Computed values

hexagonal lithium vanadium telluride LiVTe₂ in P6₃/mmc, #194
functional: LAK
remark: doubtful: the gap is so narrow that the bands may be inverted
me*: 0.90 m₀

monoclinic TiSnS₂Te₂ in C2, #5, lattice parameters set to WSnS₂Te₂ values
functional: HSE06
mean nearest-neighbour distance: 2.469 Å
average of the 2 shortest interatomic distances from the Ti site: 2.297 Å

monoclinic Pb₂SeS in C2/m, #12
functional: PBEsol
G_VRH: 31.19 GPa
Young's modulus (Voigt–Reuss–Hill average): 79.05 GPa
highest Γ-point phonon frequency of the simulation cell: 202.8 cm-1
Poisson's ratio νH in the Hill approximation: 0.267
polycrystalline longitudinal sound velocity: 3.488 km/s
isotropic aggregate VS: 1.966 km/s

Sr2SeS in P4/mmm
functional: r2SCAN
mean phonon thermal conductivity κph at a temperature of 300 K: 8.361 W/(m·K)
300 K lattice thermal conductivity (LTC) transverse to the c axis: 8.583 W/(m·K)
κL along the c axis at room temperature: 7.917 W/(m·K)
orientation-averaged phonon thermal conductivity at room temperature for isotopically pure material: 8.533 W/(m·K)

rhombohedral CdCN₂ in R-3m, #166, +1% biaxial strain parallel to (0001)
functional: r2SCAN
lowest zone-center optical phonon frequency (negative if imaginary): 188.9 cm-1
mean electronic dielectric constant ε∞: 4.130
polarization-averaged long-wavelength refractive index: 2.032
birefringence n∥ − n⊥ relative to the optic axis: 0.640

BaRuAsO6 in P312
functional: BLYP
remark: not the ground state
volume per atom: 16 Å³ per atom

ramsdellite TiO₂, at 20 gigapascals
functional: HISS
volume per atom: 9 Å³ per atom
expt.: TiO2 (Pnma) at ambient pressure: volume = 11.43 Å³/atom (diffraction)

cubic Nb-Mo-Au compound Nb₂MoAu in Fm-3m, #225
functional: HSE06
K0: 215 GPa

TiTe4 in P4/mcc
functional: HSEsol
average DOS within approximately ±0.2 eV of the Fermi level: 0.146 states/eV per atom

monoclinic Pb₅Se₄Te in C2/m, #12, +1.5% [001] uniaxial strain
functional: r2SCAN
volume per atom: 31 Å³ per atom

rhombohedral potassium samarium selenide KSmSe₂ in R-3m, #166
functional: PBEsol
lattice parameter a: 4.271 Å
unit-cell edge length c: 22.45 Å
crystal density: 4.880 g cm⁻³
mean nearest-neighbour distance: 3.009 Å

Hf2WAu in P4/mmm
functional: PET-OMat-S (machine-learned potential)
K0: 152 GPa

rhombohedral Nb-Ir-Co compound Nb₂IrCo₃ in R-3m, #166, lattice parameters set to Zr₂IrCo₃ values
functional: HISS
theoretical band gap Eg: 0.0 eV

tetragonal barium calcium rhodium germanide BaCaRh₂Ge₂ in P4mm, #99
functional: PET-OMat-S (machine-learned potential)
volume per atom: 25 Å³ per atom

CuAsS in P-3m1
functional: PBEsol
average DOS within approximately ±0.2 eV of the Fermi level: 0.272 states/eV per atom
G_VRH: 23.71 GPa
Young's modulus (Voigt–Reuss–Hill average): 64.87 GPa
elastic stiffness constant C11: 112.1 GPa
elastic stiffness constant C12: 83.00 GPa
elastic stiffness constant C13: 43.69 GPa

tetragonal K₂TeBr₄ in I4/mmm, #139
functional: PBEsol
enthalpy of formation: -1.2 eV per atom

trigonal LiNbO₃
functional: PBEsol
K0: 116 GPa
expt.: bulk modulus = 112 GPa

monoclinic cesium iodide CsI₂ in C2/m, #12
functional: r2SCAN
lattice parameter a: 7.375 Å
length of lattice vector b: 7.373 Å
unit-cell edge length c: 12.83 Å
crystal density: 3.841 g cm⁻³
mean nearest-neighbour distance: 3.345 Å
conventional-cell β: 106.6 °

tetragonal BaMgAsCl in P4/nmm, #129
functional: PET-MAD-S 1.6 (machine-learned potential)
lowest zone-center optical phonon frequency (negative if imaginary): 49.71 cm-1

trigonal SnSi₄C₅ in P3m1, #156
functional: LAK
theoretical band gap Eg: 1.3 eV

tetragonal PbSiP₂ in I-42d, #122, lattice parameters set to CdSiP₂ values
functional: LDA
average DOS within approximately ±0.2 eV of the Fermi level: 0.271 states/eV per atom

tetragonal Rb₂CdF₂Cl₂ in I4/mmm, #139
functional: r2SCAN+D4
lowest zone-center optical phonon frequency (negative if imaginary): 56.13 cm-1
mean electronic dielectric constant ε∞: 2.520
polarization-averaged long-wavelength refractive index: 1.587
birefringence n∥ − n⊥ relative to the optic axis: 0.049

orthorhombic Y-Pt-Ag compound Y₂Pt₂Ag in Immm, #71
functional: r2SCAN
volume per atom: 21 Å³ per atom

Bi2Ti4O11 in C2/m, +0.5% uniaxial strain along [010]
functional: HSE06
theoretical band gap Eg: 3.6 eV
expt.: unstrained Bi2Ti4O11 (monoclinic, C2/c): optical gap = 3.24 eV (powder, UV-Vis diffuse reflectance)

orthorhombic magnesium lead sulfide MgPb₂S₃ in Immm, #71
functional: B1WC
theoretical band gap Eg: 1.2 eV

orthorhombic palladium silicide PdSi₂ in Pnnm, #58
functional: PBEsol
lowest zone-center optical phonon frequency (negative if imaginary): 58.88 cm-1

HfCu4Zn in F-43m
functional: PBEsol
enthalpy of formation: -0.2 eV per atom

trigonal CaMg₂PAs in P3m1, #156
functional: PBEsol
volume per atom: 22 Å³ per atom

tetragonal MgCd₂S₂Se in I-4m2, #119, +0.8% biaxial strain parallel to (001)
functional: HSE06
theoretical band gap Eg: 2.4 eV

orthorhombic calcium magnesium hafnium oxide CaMgHf₂O₆ in Imm2, #44
functional: PBEsol
me*: 0.59 m₀

chalcopyrite-type CuPN₂
functional: r2SCAN
volume per atom: 10 Å³ per atom

KAgH2 in C2/m
functional: PET-OMAD-S (machine-learned potential)
volume per atom: 19 Å³ per atom